{"compound": "LuTi2Al2Ga2", "space_group": "Imm2", "method": "r2SCAN", "formation energy [eV per atom]": -0.53}
{"compound": "monoclinic barium pernitride", "space_group": "C2/c", "system": "keeping the RaN2 lattice", "method": "r2SCAN", "density of states within about 0.2 eV of the Fermi level [states/eV per atom]": 0.511}
{"compound": "HgGa4P4Se", "space_group": "R3m", "system": "+1.5% biaxial strain in the (0001) plane, other dimensions held", "method": "HSE06", "calculated smallest direct gap [eV]": 1.524, "energy relative to the unstrained cell [meV/atom]": 5.567, "mean in-plane stress, positive in tension [GPa]": 2.629}
{"compound": "tetragonal Mg2ZnSe2Te", "space_group": "I-4m2", "method": "PBEsol", "elastic Debye temperature [K]": 217.8}
{"compound": "orthorhombic Mg3Ti3In2", "space_group": "Amm2", "method": "PET-OMat-S (machine-learned potential)", "lowest optical phonon at the zone centre (negative if imaginary) [cm⁻¹]": 88.85}
{"compound": "rock-salt tantalum carbide", "system": "biaxially strained by -1% in the (110) plane", "method": "r2SCAN", "calculated band gap [eV]": 0.00}
{"compound": "B19 MoIr", "space_group": "Pmma", "method": "PBEsol", "volume [Å³ per atom]": 14.5, "measured": "volume 14.64 Å³/atom (diffraction)"}
{"compound": "orthorhombic HfZrCr2Mo2", "space_group": "Imm2", "method": "PET-OMat-S (machine-learned potential)", "formation energy [eV per atom]": -0.09}
{"compound": "monoclinic nickel tungstate", "space_group": "P2/c", "system": "(100)-plane biaxial strain: +3%, cell clamped out of plane", "method": "r2SCAN", "remark": "not the ground state", "largest spin moment on one atom [μB]": 1.703, "energy relative to the unstrained cell [meV/atom]": 23.69, "mean in-plane stress, positive in tension [GPa]": 11.15, "measured": "unstrained NiWO4 (P2/c): ordered moment 2.25 μB (single crystal, for Ni, single-crystal neutron diffraction)"}
{"compound": "tetragonal Ru3Cu2Al5", "space_group": "P4/mmm", "method": "rSCAN", "density of states within about 0.2 eV of the Fermi level [states/eV per atom]": 0.487}
{"compound": "orthorhombic strontium hafnate", "space_group": "Cmcm", "system": "biaxially strained by -1.5% in the (001) plane", "method": "optB88-vdW", "calculated smallest direct gap [eV]": 3.247, "measured": "SrHfO3 (Pnma): band gap 6.1 eV (film, spectroscopic ellipsometry)"}
{"compound": "tetragonal AgCuAl2Se4", "space_group": "I-42m", "method": "PBEsol", "mean electron effective mass [electron masses]": 0.10}
{"compound": "tetragonal Al5P2As3", "space_group": "I-4m2", "method": "PBE0", "calculated band gap [eV]": 2.77}
{"compound": "tetragonal Ta3Tl", "space_group": "P4/mmm", "method": "HISS", "remark": "without LO-TO splitting", "highest zone-center phonon frequency [cm⁻¹]": 192}
{"compound": "monoclinic HfSeHI", "space_group": "Cm", "method": "SevenNet-l3i5+D3(BJ) (machine-learned potential)", "volume [Å³ per atom]": 19.5}
{"compound": "tetragonal MgCd2Be2Te5", "space_group": "I-4m2", "method": "PET-MAD-S 1.6 (machine-learned potential)", "volume [Å³ per atom]": 29.4}